DFT results

PBEsol predicts that TiAuAl intermetallic (space group Immm) has a heat of formation of -0.52 eV atom⁻¹.
r2SCAN gives ordered Mg0.4Cd0.6Se0.4Te0.6 (space group Imm2) (under 2 GPa pressure) a lowest zone-center optical phonon frequency (negative if imaginary) of 28.04 cm⁻¹, a relative permittivity εr (electronic contribution, averaged over directions) of 5.998 and an orientationally averaged refractive index in the long-wavelength limit of 2.449.
MACE-MPA-0 (machine-learned potential) predicts that the scandium cadmium indium oxide ScCdInO4 (space group R3m) (remark: without LO-TO splitting) has a top zone-centre optical mode of 540 cm⁻¹.
LDA predicts that the cesium potassium bromide CsK2Br3 (space group Immm) has an electron band mass of 0.37 m₀.
PBEsol gives Al6P3AsSb2 (space group P3m1) (under uniaxial strain of -0.5% in the [0001] direction) a ΔE vs. the undeformed cell of 0.254 meV per atom and a uniaxial stress (tension positive) of -0.644 GPa.
PBEsol predicts that CaMgPb (space group Pnma) has an incompressibility of 40 GPa.
LDA+U gives the cesium nickel cobalt sulfide Cs2Ni2CoS4 (space group Fmmm) a net magnetic moment μ of 0.11 μ_B/atom.
r2SCAN predicts that the scandium sulfide Sc2S (space group P-3m1) has a heat of formation of -1.42 eV atom⁻¹.
HSE06 gives the thallium lithium copper bromide TlLiCu2Br4 (space group I222) a calculated direct band gap of 3.755 eV.
PBEsol predicts that NbWRuC (space group P-6m2) has a volume of 13.1 Å3/atom.
HSE06 predicts that Li2CdSiSe4 (space group I-4) (under uniaxial strain of -1.6% in the [100] direction) has a calculated direct band gap of 3.455 eV, a ΔE vs. the undeformed cell of 0.593 meV per atom and a uniaxial stress (tension positive) of -0.481 GPa.
PET-MAD-S 1.6 (machine-learned potential) gives the calcium zinc phosphide CaZn2P2 (space group P-3m1) a volume of 19.0 Å3/atom. In the lab, it shows a volume of 19.31 Å³/atom (diffraction).
HSE06 predicts that LaPt4Zn intermetallic (space group F-43m) (remark: doubtful: it includes the strain energy of another functional's geometry) has a heat of formation of -0.92 eV atom⁻¹.
LDA predicts that the tungsten iron silicide WFe3Si2 (space group P4/mmm) has a density of electronic states g(E) within roughly 0.2 eV on either side of the Fermi level of 0.537 states/eV per atom.
r2SCAN gives CuZnGe (space group F-43m) (on the lattice of AuZnGe) a lowest zone-center optical phonon frequency (negative if imaginary) of 79.78 cm⁻¹, a λe-ph of 0.937 and an electron mean free path λ (300 K) of 5.342 nm.
r2SCAN gives K3OI (space group Pm-3m) a density of 2.909 g/cc, an average nearest-neighbor distance of 2.867 Å, a lattice parameter along the a axis of 5.296 Å and a mean distance d_avg of the 2 nearest atoms from the K site of 2.648 Å. As measured, it has a = 5.283 Å (diffraction).
HSE06 gives LuNi4In intermetallic (space group F-43m) a density of electronic states g(E) within roughly 0.2 eV on either side of the Fermi level of 0.529 states/eV per atom.
PBE0-1/3 gives ordered Cs1.5Rb0.5S (space group P-4m2) a calculated direct band gap of 4.086 eV.
OFR2 gives the titanium tantalum gallium carbide Ti3TaGa2C2 (space group P3m1) a heat of formation of -0.82 eV atom⁻¹.
MACE-MPA-0 (machine-learned potential) predicts that Cu5Al (space group Cmmm) (on the lattice of Ni5Al) (remark: without LO-TO splitting) has a top zone-centre optical mode of 344 cm⁻¹.
r²SCAN-L predicts that Al2RuPd intermetallic (space group Fm-3m) has a volume of 13.7 Å3/atom.
MACE-MPA-0 (machine-learned potential) gives HgInNO (space group Pmc2_1) a volume of 17.3 Å3/atom.
r2SCAN predicts that ordered Ga0.75Al0.25Sb0.75As0.25 (space group Pm) has a density of 5.113 g/cc, an average nearest-neighbor distance of 2.568 Å, a lattice parameter along the a axis of 7.008 Å, a lattice parameter b of 4.253 Å, a unit cell dimension c of 7.370 Å and a ∠(a, c) of the conventional cell of 90.01 °.
GW (G0W0 from PBEsol) gives the yttrium scandium indium nitride YSc2InN4 (space group I4/mmm) a calculated direct band gap of 1.683 eV.
PBE0-1/3 gives Mg2NiO3 (space group Immm) (-1.5% uniaxial strain along [100]) a net magnetic moment μ of 0.00 μ_B/atom.
GAM predicts that ordered Mg0.25Hg0.25Zn0.25Cd0.25Te (space group Cm) ((010)-plane biaxial strain: -3%) has a ΔE vs. the undeformed cell of 11.56 meV per atom and an average in-plane stress (tensile positive) of -1.580 GPa.
HSE06 predicts that In4NPAs2 (space group Amm2) has a heat of formation of -0.09 eV atom⁻¹.
PBEsol predicts that the gallium aluminum sulfide GaAlS3 (space group R32) has an incompressibility of 99 GPa.
HSE06 predicts that HfTiNS (space group P6_3mc) has a calculated Eg of 0.00 eV.
HSE06 gives MgRuNiAl intermetallic (space group F-43m) a density of electronic states g(E) within roughly 0.2 eV on either side of the Fermi level of 0.278 states/eV per atom, a mean Fermi velocity ⟨vF⟩ of 8.282 10⁵ m/s, a shear modulus (VRH average) of 97.41 GPa, a Hill Young's modulus EH of 242.5 GPa, an elastic stiffness c11 of 272.0 GPa and an elastic stiffness c12 of 101.4 GPa.
r2SCAN predicts that ordered Sn0.1Si0.3Ge0.6 (space group Cm) (remark: without LO-TO splitting) has a top zone-centre optical mode of 400 cm⁻¹.
optB88-vdW gives Sn2GeS2Se4 (space group P3m1) an incompressibility of 34 GPa.